Calculated properties

Measurements on NbO2 (I41/a) find a volume of 11.59 Å³/atom (diffraction). rutile NbO2 [P4_2/mnm] was studied in SevenNet-0 (machine-learned potential), where its cell volume per atom equals 12.2 Å³ per atom.
tetragonal MnFe2Ni9 [P4/mmm] (+1.6% biaxial strain in the (001) plane) was studied in PBEsol, where its cell volume per atom equals 10.8 Å³ per atom.
Na3AsSe3 [R3c] was studied in SevenNet-l3i5+D3(BJ) (machine-learned potential), where its formation energy equals -0.83 eV/atom.
Within rev-vdW-DF2, hexagonal CaInNH2 [P-6m2] (at 1 GPa) is found to have a cell volume per atom of 18.8 Å³ per atom.
Within PBE, monoclinic AuInSn3 [Cc] (+1% biaxial strain in the (100) plane) is found to have a cell volume per atom of 26.4 Å³ per atom.
Within r2SCAN, rhombohedral ordered In0.25Ga0.5Al0.25Sb [R3m] (+3% uniaxial strain along [0001]) is found to have an a of 4.395 Å, a c-axis length of 44.65 Å, a ρ of 5.124 g cm⁻³, a mean NN distance of 2.707 Å, a distance from gallium to the closest atom in its first coordination shell of 2.694 Å and a maximum first-shell bond length around gallium of 2.703 Å.
trigonal HfSnSe4 [P-3m1] (+1.6% biaxial strain in the (0001) plane, other dimensions held) was studied in HSE06@PBE, where its computed Eg^dir equals 1.746 eV.
Within PBEsol, orthorhombic W3Mn3B4 [Amm2] (+3% uniaxial strain along [001]) is found to have a cell volume per atom of 10.1 Å³ per atom.
anti-Ruddlesden-Popper Sr4Sb2O [I4/mmm] was studied in r2SCAN, where its formation energy equals -1.83 eV/atom.
In the lab, ZrSiO4 (amorphous) shows a band gap of 6.0 eV. Within PBE0@PBE, scheelite-type ZrSiO4 is found to have a computed band gap Eg of 7.05 eV.
Experiment gives GaAs (F-43m) a volume of 22.59 Å³/atom (diffraction). Within SevenNet-0 (machine-learned potential), zinc-blende GaAs [F-43m] is found to have a cell volume per atom of 23.8 Å³ per atom.
Within PBE+D3(BJ), rhombohedral PbSiPAs [R3m] (remark: doubtful) is found to have a mh* (harmonic average over directions) of 0.436 m_e.
tetragonal ordered Ba0.5Sr0.5ZrO3 [P4/mmm] (+2% biaxial strain in the (001) plane) was studied in PET-MAD-S 1.6 (machine-learned potential), where its cell volume per atom equals 15.0 Å³ per atom.
monoclinic TiTa2NbO8 [C2/m] (on the lattice of TiV2NbO8) was studied in PBEsol, where its electronic density of states near the Fermi level (within about 0.4 eV) equals 0.534 states/eV per atom.
Within MACE-MPA-0 (machine-learned potential), rhombohedral Zr7Co6 [R-3m] is found to have a G_VRH of 40.79 GPa, an E_VRH of 111.2 GPa, a single-crystal elastic constant C11 of 213.8 GPa, a single-crystal elastic constant C12 of 87.52 GPa, a single-crystal elastic constant C13 of 103.0 GPa and a single-crystal elastic constant C33 of 210.1 GPa.
IrMoO5 [Amm2] (+2.4% biaxial strain in the (001) plane) was studied in PBEsol, where its electronic density of states near the Fermi level (within about 0.2 eV) equals 0.311 states/eV per atom, its total energy per atom referenced to zero strain equals 23.97 meV atom⁻¹ and its avg. in-plane stress (+ = tension) equals 12.08 GPa.